First-principles data

Calculations on tetragonal Ir3CuAl4 in P4/mmm, No. 123 with hybrid DFT (HSE06) yield a density of states within about 0.2 eV of the Fermi level of 0.231 states/eV per atom.
Calculations on tetragonal LiSrSb in P4/nmm, No. 129 with PET-MAD-S 1.6 (machine-learned potential) yield a lowest optical phonon at the zone centre (negative if imaginary) of 81.17 cm⁻¹.
With DFT (PBEsol), we obtain for hexagonal CuSiNS in P6_3mc, No. 186 (remark: without LO-TO splitting) a top optical phonon of 1262 cm-1.
With DFT (r2SCAN), we obtain for NiSc2SiO6 in R-3 an energy of formation of -2.95 eV/atom.
With DFT (LDA), we obtain for trigonal In2Ga5AlP8 in P3m1, No. 156 a mean electron mass of 0.17 m_e.
With DFT (r2SCAN), we obtain for orthorhombic Cr2Mn in Cmcm, No. 63 (+1.6% biaxial strain in the (010) plane) a lowest optical phonon at the zone centre (negative if imaginary) of 125.2 cm⁻¹.
With MACE-MPA-0 (machine-learned potential), we obtain for tetragonal CuAg8 in I4/mmm, No. 139 a bulk modulus of 86 GPa.
With optB88-vdW+SOC, we obtain for Heusler MnCo2Ge (at 5 GPa) a net moment of 1.25 μB/atom. In the lab, MnCo2Ge (Fm-3m) at ambient pressure shows a saturation moment per atom of 1.278 μB (saturation magnetisation).
Calculations on 2H delafossite AgAlO2 (+1.5% uniaxial strain along [1-100]) with PET-OMAD-S+D3(BJ) (machine-learned potential) yield a volume of 10.8 Å³/atom. Measurements on unstrained AgAlO2 (P63/mmc) find a volume of 11.09 Å³/atom (diffraction).
Calculations on DyAu3Ga2 in P6/mmm with DFT (r2SCAN) (remark: doubtful) yield a density of states within about 0.2 eV of the Fermi level of 1.196 states/eV per atom and a spin polarisation near the Fermi level of -65.96 %.
With PET-MAD-S 1.6 (machine-learned potential), we obtain for tetragonal Zr2AgGa in P4/mmm, No. 123 an energy of formation of -0.29 eV/atom.
With DFT (PBEsol), we obtain for monoclinic Ga2Si in C2/m, No. 12 (remark: doubtful) a mean distance to the nearest neighbour of 2.696 Å, a lattice constant c of 7.625 Å and a β of the conventional cell of 106.3 °.
With DFT (r2SCAN), we obtain for Ir2CuAl4 in R-3m (+1.5% shear strain between [1-100] and [11-20]) a lowest optical phonon at the zone centre (negative if imaginary) of 72.70 cm⁻¹.
Calculations on rhombohedral Hg7S2Se2Te3 in R3m, No. 160 with DFT (r2SCAN) yield a theoretical band gap of 0.00 eV.
With DD-RSH-CAM, we obtain for GaAl3As3Sb in Cm (-0.5% biaxial strain in the (100) plane) a theoretical band gap of 1.60 eV.
With DFT (r2SCAN), we obtain for monoclinic ScHfZr3 in Cm, No. 8 (+0.8% biaxial strain in the (001) plane) (remark: without LO-TO splitting) a top optical phonon of 197 cm-1.
Calculations on tetragonal K2ZnSiTe4 in I-42m, No. 121 with DFT (PBEsol) yield a volume of 30.5 Å³/atom.
With DFT (r2SCAN), we obtain for monoclinic ordered AlP0.6As0.4 in Cm, No. 8 (remark: without LO-TO splitting) a top optical phonon of 436 cm-1.
With DFT (r2SCAN), we obtain for rhombohedral SrCaSSe in R3m, No. 160 a volume of 26.9 Å³/atom.
Calculations on monoclinic Sc2InYN4 in P2/m, No. 10 with DFT (PBEsol) yield a shear modulus (Hill average) of 125.2 GPa, a Young's modulus (Hill average) of 308.0 GPa, a Poisson's ratio (Hill average) of 0.230, a longitudinal speed of sound in a polycrystal of 7.785 km/s and a transverse speed of sound in a polycrystal of 4.611 km/s.
Calculations on orthorhombic Ba2Ag2S3O in Fmmm, No. 69 with HSEsol yield a density of states within about 0.4 eV of the Fermi level of 0.208 states/eV per atom and a highest zone-centre vibration of the computed cell of 385.5 cm⁻¹.
With hybrid DFT (HSE06), we obtain for tetragonal TiTa2N in P4/nmm, No. 129 (on the lattice of TiV2N) a theoretical band gap of 0.00 eV.
With BEEF-vdW, we obtain for orthorhombic HfTaSi in Ima2, No. 46 an energy of formation of -0.64 eV/atom.
With PET-OMAD-S (machine-learned potential), we obtain for In3GaBi4 in P-4m2 a volume of 36.3 Å³/atom.
With hybrid DFT (HSE06), we obtain for Cd2Hg2SSe3 in P3m1 a volume of 28.4 Å³/atom.
With optPBE-vdW, we obtain for triclinic Si2Sb2Te5Se in P1, No. 1 a volume of 33.1 Å³/atom.
With DFT (r2SCAN), we obtain for rhombohedral Co4P4SeS3 in R3, No. 146 (-1.2% biaxial strain in the (10-10) plane) a lowest optical phonon at the zone centre (negative if imaginary) of 188.0 cm⁻¹, a mean electronic relative permittivity of 17.46 and a long-wavelength refractive index (mean over directions) of 4.178.
Calculations on hexagonal BaMgCO3F2 in P6_3/m, No. 176 with DFT (PBEsol) yield a bulk modulus of 67 GPa.
With DFT (PBEsol), we obtain for tetragonal TiTaNb in I4mm, No. 107 (remark: doubtful) a resistivity from phonons at 300 K (in the basal plane) of 65.61 μΩ cm, a resistivity from phonons at 300 K (along c) of 113.0 μΩ cm, an electron-phonon coupling constant λ of 2.705 and an electrons' mean free path at 300 K of 0.764 nm. In experiments on TiTaNb (alloy, Im-3m), the electron–phonon coupling constant is 0.91 (by McMillan's formula, from measured Tc and Debye temperature).
Calculations on CaAu2GeS4 in I222 with DFT (PBEsol) (remark: doubtful: it relaxed to a cell whose proportions differ from the given one's by over 8%) yield an energy of formation of -0.66 eV/atom.
With r²SCAN+rVV10, we obtain for rhombohedral MgCr2SnO6 in R3, No. 146 a net moment of 0.60 μB/atom.
With DFT (LDA), we obtain for Sc2AuGa3 in P3m1 a theoretical band gap of 0.00 eV.